DFT results

Na2AgAsS4 [No. 82]
functional: r2SCAN meta-GGA
a: 7.090 Å
unit-cell edge length c: 7.376 Å
D_calc: 3.197 g/cm³
mean NN distance: 2.411 Å

Cd2Zr3O8 [No. 12], -1.6% [001] uniaxial strain
functional: HSE06 hybrid DFT
calculated smallest direct gap: 5.038 eV

PdIn [No. 221], +0.75% [111] uniaxial strain
functional: LDA+SOC
calculated energy band gap: 0.0 eV
measured: unstrained PdIn (B2, Pm-3m): band gap 0 eV (a metal, no gap)

WRu3Al2 [No. 123]
functional: optB88-vdW
DOS within ~0.2 eV of EF: 0.585 states/eV per atom
G_Hill: 101.1 GPa
Hill Young's modulus EH: 264.8 GPa
elastic stiffness coefficient c11: 329.6 GPa
elastic stiffness coefficient c12: 161.9 GPa
elastic stiffness coefficient c13: 189.2 GPa

BeZnTeSe [No. 9]
functional: DFT-LDA
CBM effective mass: 0.37 m₀

LaPdCuZn [No. 160], -2.4% (11-20) biaxial strain
functional: optB88-vdW
volume: 20 Å^3/atom

ZnHfO3 [No. 148]
functional: SCAN+rVV10
remark: doubtful: the cell isn't fully relaxed
direction-averaged hole mass mh (harmonic mean): 1.566 m₀

Cs2Rb2NaAg3S4 [No. 42]
functional: DFT (PBEsol)
enthalpy of formation: -0.7 eV atom⁻¹

ordered Cd0.25Mg0.75Te [No. 160]
functional: revM06
calculated energy band gap: 3.9 eV
measured: Cd0.25Mg0.75Te (alloy, F-43m): band gap 2.8 eV (film)

ScTaP2 [No. 123]
functional: SevenNet-0 (machine-learned potential)
G_Hill: 41.16 GPa
Hill Young's modulus EH: 113.0 GPa
elastic stiffness coefficient c11: 204.3 GPa
elastic stiffness coefficient c12: 173.6 GPa
elastic stiffness coefficient c13: 77.72 GPa
elastic stiffness coefficient c33: 264.4 GPa

ordered ZnSe0.2Te0.8 [No. 44]
functional: PBEsol+D3(BJ)
direction-averaged hole mass mh (harmonic mean): 0.211 m₀

Mn2FeCoNi8 [Fmmm]
functional: DFT (PBEsol)
remark: not the ground state
bulk modulus: 190 GPa

Ag2HgGeTe4 [No. 82], +0.75% (001) biaxial strain
functional: r2SCAN meta-GGA
remark: doubtful: the gap is so narrow that the bands may be crossed or inverted
calculated smallest direct gap: 0.074 eV

Cd6Se2TeS3 [No. 1]
functional: DFT-LDA
direction-averaged hole mass mh (harmonic mean): 0.168 m₀

MgCuO2 [No. 67], +1.5% [010] uniaxial strain
functional: r2SCAN meta-GGA
a: 5.989 Å
unit-cell parameter b: 8.347 Å
unit-cell edge length c: 3.006 Å
D_calc: 5.297 g/cm³
mean NN distance: 2.021 Å
maximum first-shell bond length around copper: 2.087 Å

Ag2CuNbTe4 [No. 111]
functional: PET-OMAD-S (machine-learned potential)
enthalpy of formation: -0.2 eV atom⁻¹

Hf5In [No. 189]
functional: r2SCAN meta-GGA
DOS within ~0.2 eV of EF: 0.612 states/eV per atom
ħω_p (directional average): 2.973 eV
ab-plane unscreened plasma frequency: 2.899 eV
c-axis Drude plasma frequency: 3.118 eV
direction-averaged resistivity scaling figure of merit (ρ0λ): 20.61 10⁻¹⁶ Ω m²
resistivity–mean free path product in the basal plane: 21.87 10⁻¹⁶ Ω m²

CoIrPt8 [No. 83]
functional: HSE06 hybrid DFT
calculated energy band gap: 0.0 eV

KLiZrF6 [No. 149]
functional: DFT (PBEsol)
volume: 16 Å^3/atom

MgScIrSn [No. 216]
functional: DFT (PBEsol)
volume: 17 Å^3/atom

Sc3RhNi2 [No. 123]
functional: HSE06 hybrid DFT
volume: 16 Å^3/atom

ZrCu2Sn2 [I4/mmm]
functional: DFT (PBEsol)
calculated energy band gap: 0.0 eV

HInSe2 [No. 160]
functional: r2SCAN meta-GGA
enthalpy of formation: -0.4 eV atom⁻¹

AgCuCdSiS4 [No. 82]
functional: DFT (PBEsol)
calculated smallest direct gap: 0.895 eV

BaTiMnBi2O [No. 47]
functional: HSE06 hybrid DFT
remark: doubtful: the cells may be in different spin or electronic states, so their differences needn't come from the stated change
maximum local spin moment: 4.218 Bohr magnetons

YLuCo2C2 [No. 69]
functional: rev-vdW-DF2
remark: doubtful: it includes the strain energy of another functional's geometry
YCoC–LuCoC mixing energy (P42/mmc endmembers as reference): 3.518 meV/atom

ordered Sc0.2In0.6Ga0.2N [No. 160]
functional: DFT (PBEsol)
calculated smallest direct gap: 0.380 eV

Mg2CdZnO4 [P-42m]
functional: r2SCAN meta-GGA
minimum optical phonon frequency ω_min at the Γ point (imaginary modes negative): 110.9 cm^-1
one-third of the trace of the high-frequency dielectric tensor: 3.686
directionally averaged long-wavelength refractive index: 1.920

SrB2ZrS3O3 [No. 1]
functional: r²SCAN+rVV10
enthalpy of formation: -2.2 eV atom⁻¹

Y2AsN [No. 123]
functional: RPA@r²SCAN
remark: doubtful: it includes the strain energy of another functional's geometry
enthalpy of formation: -1.3 eV atom⁻¹

Li2HgSe [Fm-3m]
functional: DFT (PBEsol)
minimum optical phonon frequency ω_min at the Γ point (imaginary modes negative): 52.29 cm^-1

CaPdP2O6 [R3]
functional: WC
volume: 14 Å^3/atom